Computed values

According to r2SCAN, TaNbC2 in C2/m, no. 12 (+0.8% uniaxial deformation along [001]) has a volume of 11.2 Å³ per atom.
According to r2SCAN, SnCdSe2 in P4/mmm, no. 123 (-2.4% uniaxial deformation along [001]) has a mean transverse strain of 0.436 %.
According to r2SCAN, SnSiO4 in Pc (+3% uniaxial strain along [010], other dimensions held) has a hole mass (harmonic mean over directions) of 5.091 m_e.
According to PBE, ZrNbN2 in R-3m, no. 166 has a volume of 11.4 Å³ per atom.
At the PET-MAD-S 1.6 (machine-learned potential) level, Mg5S3Se2 in R3m, no. 160 (remark: without LO-TO splitting) shows a highest zone-center phonon frequency of 396 cm⁻¹.
At the HSE06@PBE level, alpha-trisilicon tetranitride (at p = 1.5 GPa) shows a computed smallest direct gap of 6.173 eV. Experiment gives Si3N4 (P31c) at ambient pressure an optical gap of 5.6 eV (powder, diffuse reflectance edge).
According to PBE, B2 AlRu has a formation energy of -0.65 eV per atom. Experiment gives it a formation enthalpy of -124.1 kJ/mol (powder, direct synthesis calorimetry).
At the PBEsol level, TaMoN in P4/nmm, no. 129 shows a lattice constant a of 3.068 Å, a lattice constant c of 7.753 Å, a density of 13.24 g/cm³ and a mean distance to the nearest neighbour of 2.168 Å. In the lab, TaMoN (P4/nmm) shows a = 3.081, c = 7.8 Å (Z phase, filled θ-CuTi type).
At the PBEsol level, YScAlN3 in P3m1 shows a formation energy of -1.63 eV per atom.
At the HSE06 level, wurtzite beryllium selenide shows a computed band gap of 4.16 eV. Measurements on BeSe (adamantine, F-43m) find a band gap of 4.3 eV (300 K).
At the LDA level, Hf2WTaO8 in Cmmm, no. 65 (-1% isotropic strain within the (001) plane) shows a volume of 11.6 Å³ per atom.
At the rev-vdW-DF2 level, HfZr3O8 in Amm2, no. 38 shows a mean electron effective mass of 0.84 electron masses.
At the PBEsol level, a 2D sheet of TiZrPTe2 (uniaxial strain of +2.4% in the sheet plane, transverse to the shortest primitive vector) shows a mean distance to the nearest neighbour of 2.639 Å, a height between the outermost atoms of 6.409 Å, a shortest distance from Ti to its first shell of neighbours of 2.479 Å, a longest distance from Ti to its first shell of neighbours of 2.797 Å and a transverse strain in the plane of -0.629 %.
At the PBEsol level, MoGeC2 in P3m1 (+4.5% uniaxial strain along [0001]) shows a volume of 12.5 Å³ per atom.
According to HSE06@PBE, Ga3PAs2 in Cm, no. 8 (+2.4% strain along [001], no Poisson relaxation) has a computed band gap of 1.04 eV.
At the PBE level, a 2D sheet of HfTaTe4 shows a computed band gap of 0.00 eV.
At the PBE level, TiH2 in Fm-3m (on the lattice of ZrH2) shows a computed band gap of 0.00 eV. Experimentally, unstrained TiH2 (phase not stated) has a band gap of 0 eV (a metal, no gap).
According to revTPSS, Ag2Bi2SO3 in Imm2, no. 44 (remark: doubtful: it includes the strain energy of another functional's geometry) has a formation energy of -0.52 eV per atom.
According to PET-MAD-S 1.6 (machine-learned potential), PNbS5 in Pm (remark: doubtful: it relaxed to a cell whose proportions differ from the given one's by over 8%) has a lowest optical phonon at the zone centre (negative if imaginary) of 40.85 cm⁻¹.
At the PBE level, In4NPAs2 in P1, no. 1 (P1 configuration, 50% heteroatomic pairs) (remark: doubtful: it relaxed to a cell whose proportions differ from the given one's by over 8%) shows a volume of 24.9 Å³ per atom.
At the HSE06@PBE level, MoSTe in R3m shows a computed band gap of 0.75 eV.
At the PBEsol level, Mn2Pt3Ni3 in P4mm, no. 99 (+1% uniaxial deformation along [100]) shows a volume of 12.8 Å³ per atom.
According to LDA, yttrium orthotantalate in P-4m2, no. 115 has a lattice constant a of 3.533 Å, a lattice constant c of 5.273 Å, a density of 8.423 g/cm³ and a mean distance to the nearest neighbour of 2.092 Å. Measurements on YTaO4 (phase not stated) find a density of 7.5 g/cm³ (Nb-activated phosphor).
At the PBE level, LuNi3Al9 in R32, no. 155 shows a formation energy of -0.51 eV per atom.
At the PBE+D3(BJ) level, silicon(IV) oxide in I41/amd, no. 141 shows a formation energy of -2.67 eV per atom. In the lab, SiO2 (P3121) shows a formation enthalpy of -910.9 kJ/mol (298 K, Kubaschewski thermochemical tables).
According to r2SCAN, In4P3Sb in Cm has a lowest optical phonon at the zone centre (negative if imaginary) of 41.36 cm⁻¹.
According to PBEsol, Hf3CN2 in Immm, no. 71 has a formation energy of -1.72 eV per atom.
According to MACE-MPA-0 (machine-learned potential), IrPtGeSi in Pm has a bulk modulus of 191 GPa.
At the HSE06 level, SnSSe in P3m1, no. 156 shows a computed smallest direct gap of 1.408 eV.
At the PBE0@PBE level, InAlSb2 in R3m, no. 160 (-1% uniaxial deformation along [0001]) shows a computed smallest direct gap of 1.465 eV.
According to PBE, Pb2GeSe3 in P-3m1, no. 164 (strained +1.2% in shear between [0001] and [1-100]) has a computed smallest direct gap of 0.252 eV.
According to r2SCAN+D3(BJ), zinc silicon nitride in P-6m2, no. 187 (at p = 6 GPa) has a change in volume of -4.552 %.